* W2SrO6 [C2/m]: PET-MAD-S 1.6 (machine-learned potential) Hill shear modulus 49.36 GPa, E_VRH 129.1 GPa, Hill-averaged Poisson ratio 0.308, longitudinal wave velocity of the polycrystalline aggregate 4.942 km s⁻¹, S-wave velocity of the polycrystalline material 2.604 km s⁻¹, Debye temperature derived from elastic moduli 359.9 K
* Cu5Pt [Cmmm], at 5 GPa: EAM (force field) V/N 11 Å³ per atom
* AlGa2B2As5 [R3m], R3m order with 10% unlike pairs: HSE06 hybrid DFT formation energy -0.2 eV atom⁻¹
* PbHg3Te4 [I-42m]: r2SCAN meta-GGA hole effective mass (harmonic mean over directions) 0.724 m₀
* Heusler GaCo2Fe, at 6 GPa: HSE06 hybrid DFT density of states within about 0.2 eV of the Fermi energy 0.483 states/eV per atom, spin polarization near the Fermi level -47.30 %, max. atomic spin moment m_s 3.055 Bohr magnetons
* TaCr3Ag2S8 [R-3m], spins parallel: r2SCAN meta-GGA calculated energy gap 0.0 eV
* CdP2 [Pna21], +1% biaxial strain in the (100) plane: DFT (PBEsol) V/N 23 Å³ per atom; vs lab value: unstrained CdP2 (Pna21): volume 23.07 Å³/atom (diffraction)
* SnZnCdMgS4 [I-4]: HSE06 hybrid DFT formation energy -0.8 eV atom⁻¹
* Rh3IrCaSr [R3m], +3% biaxial strain in the (11-20) plane: PBEsol+DMFT largest local d moment surviving at long times in the paramagnet 0.147 Bohr magnetons, maximum short-time (τ = 0) d-shell moment 1.190 Bohr magnetons, quasiparticle mass enhancement 1.185
* WSnO5 [C2], +1% uniaxial strain along [010]: DFT-LDA conduction-band effective mass 1.21 m₀
* C2N2 (ethanedinitrile) [Pbca], -1% biaxial strain in the (001) plane: GW (G₀W₀@r2SCAN) calculated minimum direct band gap 8.965 eV
* FeS (ferrous sulfide) [P-6m2], at 12 GPa: DFT-LDA (remark: not the ground state; doubtful) V/N 11 Å³ per atom; vs lab value: FeS (P-62c) at ambient pressure: volume 15.11 Å³/atom (diffraction)
* AlGa4NP4 [R3m], on the lattice of AlGa4NAs4: DFT-LDA calculated energy gap 0.0 eV
* C10H12As2O4 [P-1]: rVV10 V/N 11 Å³ per atom
* ZnN3 [P21/c], on the lattice of HgN3: HSE06+D3 (remark: doubtful: a control may not isolate what it is meant to, or may not be quite as described) calculated energy gap 3.4 eV
* AlCr2V3 [P4/mmm]: HSE06 hybrid DFT density of states within about 0.2 eV of the Fermi energy 0.321 states/eV per atom
* C26H10F4S4 [P21/c], at 2 GPa: HSE06+D3(BJ) (remark: doubtful: the cell isn't fully relaxed) lowest optical phonon frequency at Γ (imaginary shown as negative) 25.11 cm-1
* Co8WNb2Ta [P3m1]: MACE-MPA-0 (machine-learned potential) stiffness matrix element C44 65.51 GPa, Hill-averaged Poisson ratio 0.349, longitudinal wave velocity of the polycrystalline aggregate 5.392 km s⁻¹, S-wave velocity of the polycrystalline material 2.599 km s⁻¹, Debye temperature derived from elastic moduli 373.4 K
* Al3NiRhPt [I4/mmm]: SCAN+rVV10 density of states within about 0.4 eV of the Fermi energy 0.359 states/eV per atom
* SnAl2ZnN4 [Pm], +2% biaxial strain in the (001) plane: PET-MAD-S 1.6 (machine-learned potential) V/N 12 Å³ per atom
* Sn2BiScCa2O9 [Cmmm]: MS2 conduction-band effective mass 0.57 m₀
* TlFeO3 [R-3], +1.5% shear strain between [1-100] and [11-20]: DFT-LDA net magnetic moment μ 0.0 Bohr magnetons per atom
* Sn2Te3 [P1], +1% biaxial strain in the (001) plane, other dimensions held: DFT (PBEsol) (remark: doubtful: the gap is so narrow that the bands may be crossed or inverted) calculated energy gap 0.0 eV
* urea (CH4N2O) [P-421m], at 2 GPa: TASK conduction-band effective mass 2.68 m₀